- rhombohedral NbScCS (R3m): PBEsol electronic DOS in a window of about ±0.4 eV centered on the Fermi energy 0.366 states/eV per atom
- tetragonal Ru6MoNb (P4/mmm), neutral Mo monovacancy (V_Mo), under +2% of biaxial strain in the (001) plane, 32-atom cell: LDA electronic DOS in a window of about ±0.4 eV centered on the Fermi energy 1.198 states/eV per atom
- orthorhombic Ti2CN (Pmmn): r²SCAN+SOC electronic DOS in a window of about ±0.4 eV centered on the Fermi energy 0.287 states/eV per atom
- rock-salt TiC (Fm-3m), neutral Ti vacancy, 32-atom cell: r2SCAN electronic DOS in a window of about ±0.4 eV centered on the Fermi energy 0.226 states/eV per atom
- monoclinic Sn8AuPd (C2), neutral H interstitial defect (H_i), 30-atom cell: PBE electronic DOS in a window of about ±0.4 eV centered on the Fermi energy 0.406 states/eV per atom
- L12 AgAu3 (Pm-3m): PBE electronic DOS in a window of about ±0.4 eV centered on the Fermi energy 0.285 states/eV per atom, ħω_p (directional average) 8.013 eV, direction-averaged ρλ 9.678 10⁻¹⁶ Ω m², mixing energy relative to Au and Ag in the Fm-3m structure -46.28 meV/atom
- CoNiCu2Al6 (P3m1), neutral Al vacancy (next to 3 Cu and 3 Ni), 30-atom cell: PBEsol electronic DOS in a window of about ±0.4 eV centered on the Fermi energy 0.305 states/eV per atom
- tetragonal MnCuAs (P4/nmm): LDA electronic DOS in a window of about ±0.4 eV centered on the Fermi energy 0.417 states/eV per atom, maximum site-projected spin moment 3.199 μ_B; vs lab value: MnCuAs (tetragonal Cu2Sb type, P4/nmm): ordered moment 3.6 μB (film, for Mn, 300 K, neutron diffraction)
- trigonal Co3Rh2Ru (P3m1): r2SCAN electronic DOS in a window of about ±0.4 eV centered on the Fermi energy 1.064 states/eV per atom, spin polarization near EF -23.64 %, maximum site-projected spin moment 2.015 μ_B
- orthorhombic Ni2Co2Si7Ge (Fmm2), Cu dopant on a Si site (Cu_Si) (site 1 of 5), 1 in 14: PBE electronic DOS in a window of about ±0.4 eV centered on the Fermi energy 0.318 states/eV per atom
- tetragonal Hf2Ti3C2N3 (I4/mmm), P dopant on a C site (P_C), 25% P: LDA electronic DOS in a window of about ±0.4 eV centered on the Fermi energy 0.390 states/eV per atom
- trigonal TiZrHf2Se8 (P-3m1): LDA electronic DOS in a window of about ±0.4 eV centered on the Fermi energy 0.245 states/eV per atom
- TiWTe3Se, 2D form: WC electronic DOS in a window of about ±0.4 eV centered on the Fermi energy 0.634 states/eV per atom, ΔE_mix vs. isostructural 2D WTiTe4 and 2D WTiSe4 -14.98 meV/atom
- Lu2AlGaB8 (Amm2), neutral Ga-on-B antisite (site 2 of 5), 24-atom cell: PBEsol electronic DOS in a window of about ±0.4 eV centered on the Fermi energy 0.145 states/eV per atom
- D03 triiron silicide: PBE electronic DOS in a window of about ±0.4 eV centered on the Fermi energy 0.815 states/eV per atom, maximum site-projected spin moment 2.346 μ_B; vs lab value: ordered moment 1.35 μB (DO3 ordered, for Fe, polarized neutron diffraction)
- PtAsCu6 (Fm-3m): r2SCAN electronic DOS in a window of about ±0.4 eV centered on the Fermi energy 0.317 states/eV per atom
- Ti2GaAs3 (P-6m2): PBEsol electronic DOS in a window of about ±0.4 eV centered on the Fermi energy 0.497 states/eV per atom
- Zn3CdO4 (Pm-3m): PBEsol electronic DOS in a window of about ±0.4 eV centered on the Fermi energy 0.071 states/eV per atom, shear modulus (VRH average) 59.51 GPa, Hill-averaged Young's modulus 160.1 GPa, largest normal-mode wavenumber at the simulation cell's Brillouin-zone center 528.2 cm⁻¹, Poisson's ratio from the Hill-averaged bulk and shear moduli 0.345, isotropic aggregate VP 5.887 km/s
- trigonal BaSi2 (P-3m1), La substituting for Ba, 1 in 9: PBEsol electronic DOS in a window of about ±0.4 eV centered on the Fermi energy 0.346 states/eV per atom
- trigonal VMoS2Se2 (P3m1), W dopant on a Mo site (W_Mo), 1 in 4: PBE+D3(BJ) electronic DOS in a window of about ±0.4 eV centered on the Fermi energy 0.290 states/eV per atom, spin polarization near EF -22.91 %, total spin moment ms of the cell 3.21 μ_B, maximum site-projected spin moment 0.752 μ_B
- TaZrHfS6, neutral S monovacancy (V_S) (next to 1 Hf and 2 Zr) in a sheet, 27-atom cell: PBE (remark: doubtful) electronic DOS in a window of about ±0.4 eV centered on the Fermi energy 0.383 states/eV per atom
- NbWAl10 (P312): r2SCAN (remark: doubtful: the average over energy may be far from the value at the Fermi level itself, and can even change the other way) electronic DOS in a window of about ±0.4 eV centered on the Fermi energy 0.269 states/eV per atom
- TaNbW2 (P2/m): r2SCAN electronic DOS in a window of about ±0.4 eV centered on the Fermi energy 0.670 states/eV per atom
- Sn3SiGe4 (P3m1), neutral Ge vacancy (site 2 of 4), 32-atom cell: optB88-vdW electronic DOS in a window of about ±0.4 eV centered on the Fermi energy 0.234 states/eV per atom